DFT results

compound  symmetry  case  functional  remark  result  lab value
CGeSi₂  Cm  -3.6% biaxial strain in the (010) plane, other dimensions held  PET-OMat-S (machine-learned potential)  -  E(ε) − E(0) 40.68 meV/atom; mean in-plane stress (negative in compression) -12.75 GPa  -
Ti (titanium)  P6/mmm  +1% biaxial strain in the (10-10) plane  GFN1-xTB (tight binding)  -  E(ε) − E(0) 3.025 meV/atom; mean in-plane stress (negative in compression) 2.234 GPa  -
CHf₆N₅  C2/m  -  r²SCAN  -  shortest Hf–neighbor distance in the first coordination shell 2.225 Å; d_max from Hf to its first coordination shell 2.309 Å  -
SSeTa  P3m1  -  PBE+D3(BJ)  doubtful  electronic density of states near the Fermi level (within about 0.4 eV) 0.628 states/eV per atom  -
SrRuO3  I4/mcm  -1% biaxial strain in the (001) plane  GGA-PBEsol  -  electronic density of states near the Fermi level (within about 0.2 eV) 0.523 states/eV per atom; spin polarization near EF -17.37 %; maximum atom-resolved spin moment 0.858 μ_B; E(ε) − E(0) 2.450 meV/atom; mean in-plane stress (negative in compression) -3.159 GPa  unstrained SrRuO3 (perovskite, Pnma): ordered moment = 1.4 μB (for Ru, neutron diffraction)
TiRuWN3  Pm  on the lattice of TiTaWN3  r²SCAN+rVV10  -  theoretical VBM–CBM gap 0.0 eV  -
CN₂NbZr₂  Cm  Cm order with 67% unlike pairs  GGA-PBE  doubtful: the average over energy may be far from the value at the Fermi level itself, and can even change the other way  electronic density of states near the Fermi level (within about 0.4 eV) 0.474 states/eV per atom  -
CdSSeZn  R3m  -  GLLB-SC  -  reciprocal of the direction-averaged inverse hole effective mass 0.322 m_0  -
MoN₂W  Cc  +1.5% biaxial strain in the (010) plane, other dimensions held  r²SCAN  -  theoretical VBM–CBM gap 0.0 eV  -
CdLi₃  Fm3̄m  +0.75% uniaxial strain along [111]  DFT-LDA  -  E(ε) − E(0) 0.175 meV/atom; uniaxial stress (tension positive) 0.443 GPa  -
Ag₂MnS₄Sn  I4̄2m  -  GGA-PBEsol  -  heat of formation -0.3 eV/atom  -
Ta2Mo4CN5  P3m1  -  GGA-PBEsol  doubtful: it includes the strain energy of another functional's geometry  heat of formation -0.9 eV/atom  -
HfO₆Sr₂Zr  P2₁/c  -  r²SCAN  -  volume 14 Å³ per atom  -
GeSiTi₂  Pmmm  +2% biaxial strain in the (001) plane  DFT-LDA  doubtful  E(ε) − E(0) 7.739 meV/atom  -
Sc₂O₂S (scandium oxysulfide)  I4/mmm  -  SevenNet-0 (machine-learned potential)  -  heat of formation -2.9 eV/atom  Sc2O2S (hexagonal, P63/mmc): formation enthalpy = -1828 kJ/mol (298 K)
FeN₂Ta  P6̄m2  -  PET-OMat-S (machine-learned potential)  -  elastic tensor component C44 13.01 GPa; Poisson's ratio from the Hill-averaged bulk and shear moduli 0.372  -
titanium dioxide (anatase)  -  +1% uniaxial strain along [110]  GGA-PBEsol  -  E(ε) − E(0) 0.586 meV/atom; uniaxial stress (tension positive) 1.666 GPa  -
rhombohedral aluminum carbide  -  -  AM05  -  theoretical direct band gap 1.849 eV  -
B₆P (boron subphosphide)  R3̄m  at 1.5 GPa  WC  -  volume 9 Å³ per atom  -
CdMg₂Se₄Zn  C2/m  -  revPBE  doubtful: it includes the strain energy of another functional's geometry  heat of formation -0.8 eV/atom  -
AlGa₇P₆Sb₂  Pm  -  PBE0  -  theoretical VBM–CBM gap 1.6 eV  -
FePd  R-3m  -2% biaxial strain in the (0001) plane  DFT-LDA  -  electronic density of states near the Fermi level (within about 0.2 eV) 0.802 states/eV per atom; average Fermi velocity 4.199 10⁵ m/s; spin polarization near EF -55.11 %; maximum atom-resolved spin moment 2.720 μ_B  unstrained FePd (CuAu type, P4/mmm): ordered moment = 2.9 μB (for Fe, ordered state)
ZrN (zirconium nitride)  P6₃/mmc  started as NiAs type  LAK  -  electronic density of states near the Fermi level (within about 0.4 eV) 0.318 states/eV per atom  -
SnO₂ (tin dioxide)  P3₂21  at 16 GPa  r²SCAN  -  theoretical direct band gap 0.608 eV  SnO2 (rutile, P42/mnm) at ambient pressure: band gap = 3.8 eV (powder, UV-vis-NIR diffuse reflectance)